crystal, system, method, mean atomic volume [Å³ per atom], measured
m-lanthanum orthoniobate, (001) plane strained biaxially by -2.4%, PBEsol, 13.2, unstrained LaNbO4 (C2/c): volume 13.95 Å³/atom (diffraction)